K2Na3InO4 (Pnnm): theory against experiment

Volume: calculated: r2SCAN 16.49 Å³/atom | expt.: 16.69 Å³/atom (diffraction)